DFT results

- CuSO4 in Pnma: r2SCANh volume per atom 11.3 A^3/atom; vs experimental value: volume = 11.36 Å³/atom (diffraction)
- double perovskite O₆Sr₂TaY: r2SCAN+rVV10 unit cell dimension a 5.791 Å, unit-cell parameter b 5.866 Å, c 10.042 Å, interaxial angle β 125.03 degrees
- rock-salt SY: vdW-DF-cx vL 5.83 km/s, transverse sound velocity vt 3.11 km/s, Debye temperature 350 K; vs experimental value: longitudinal speed of sound = 5.79 km/s (from the elastic constants, on a single crystal), transverse speed of sound = 3181 m/s (NaCl type, polycrystal), Debye temperature = 358 K (single crystal, calorimetric, low-temperature specific heat)
- Magnéli phase O₇Ti₄: AM05 volume per atom 10.4 A^3/atom; vs experimental value: volume = 10.59 Å³/atom (diffraction)
- ClNa: DFT (PBEsol) heat of formation -1.84 eV/atom; vs experimental value: formation enthalpy = -411 kJ/mol, or -2.13 eV/atom (298 K, bomb calorimetry)
- 2-MnP₄: BLYP magnetization M 0.00 Bohr magnetons per atom
- gamma-BrCu: LAK volume per atom 24.1 A^3/atom; vs experimental value: volume = 23.09 Å³/atom (diffraction)
- 1T-S₂Zr: optB88-vdW unit cell dimension a 3.678 Å, c 5.863 Å; vs experimental value: a = 3.662, c = 5.813 Å (octahedral coordination)
- Cl₂NbS₂ in #12: vdW-DF3-opt2 heat of formation -1.20 eV/atom
- half-Heusler NiSbY: r2SCANh unit cell dimension a 6.317 Å; vs experimental value: a = 6.312 Å (diffraction)
- BeTe in #216: HSEsol (remark: of the electrons alone, at long wavelengths) optical index n 2.62, birefringence Δn 0.000; vs experimental value: refractive index = 2.65 (at 589 nm)
- full-Heusler Fe₂MnSi: revPBE+D3 (remark: in its own antiferromagnetic order) magnetization M 0.00 Bohr magnetons per atom; vs experimental value: saturation moment per atom = 0.583 μB (L2_1)
- Cs₂O₁₂TeW₃ in #173: r2SCAN meta-GGA unit cell dimension a 7.337 Å, c 12.553 Å; vs experimental value: a = 7.328, c = 12.408 Å (296 K, diffraction)
- C40 Si₂Ta in #181: HSE06 hybrid DFT magnetization M 0.00 Bohr magnetons per atom
- zinc-blende SZn in #216: revPBE bulk modulus B0 64 GPa; vs experimental value: bulk modulus = 76.9 GPa (sphalerite)
- LuFe2O4 in R-3m: PBE0 calculated band-gap energy 2.10 eV; vs experimental value: band gap = 0.5 eV (optical spectroscopy)
- AuGa₂ in #225: DFT (PBEsol) volume per atom 18.8 A^3/atom; vs experimental value: volume = 18.57 Å³/atom (diffraction)
- FeO₃Si orthopyroxene: revPBE bulk modulus B0 87 GPa; vs experimental value: bulk modulus = 100 GPa (orthoferrosilite)
- fcc Pb: HSE06 hybrid DFT Debye temperature 115 K; vs experimental value: Debye temperature = 105 K (low-temperature value)
- Ni₃O₆Te in #146: r2SCAN meta-GGA volume per atom 10.3 A^3/atom; vs experimental value: volume = 10.37 Å³/atom (292 K, diffraction)
- ferroelectric NNaO₂: r2SCAN meta-GGA (remark: the highest of several in any direction) zone-centre longitudinal optic mode frequency 1385 cm-1
- wolframite InTaO4 in P2/c: B3LYP rigidity modulus μ of the isotropic aggregate 75.0 GPa, polycrystalline Young's modulus E 198 GPa, isotropic Poisson's ratio 0.319, elastic constant C11 263 GPa, elastic constant C12 145 GPa, elastic constant C13 148 GPa
- AlPd₂ in #62: HSE06 hybrid DFT volume per atom 14.4 A^3/atom
- orthorhombic CaCl2 in Pnnm: LAK unit cell dimension a 6.202 Å, unit-cell parameter b 6.488 Å, c 4.147 Å; vs experimental value: a = 6.261, b = 6.429, c = 4.167 Å (298 K, X-ray powder diffraction, on the paper's own axes)
- ISbSe in #62, at the r2SCAN+rVV10 geometry: DD-r2SCANH with spin-orbit coupling calculated minimum direct band gap 1.97 eV
- Cs₂Sb in #62: r2SCAN+D3 heat of formation -0.60 eV/atom
- Cs2SnI6 in Fm-3m: r2SCAN meta-GGA (remark: the highest polar mode's) νTO(Γ) 158 cm-1
- CaFeSi2O6 in C2/c: revPBE volume per atom 11.8 A^3/atom; vs experimental value: volume = 11.23 Å³/atom (100 K, diffraction)
- orthorhombic LaO₃Sc in #62: r2SCAN0 calculated band-gap energy 7.03 eV; vs experimental value: band gap = 6.0 eV (onset of optical conductivity)
- Hg3AsS4Cl in P63mc: SCAN heat of formation -0.30 eV/atom
- InCl3 in C2/m: DFT (PBE) calculated minimum direct band gap 3.60 eV
- H₄Mg₁₀O₁₈Si₃ in #34: RPBE calculated minimum direct band gap 4.82 eV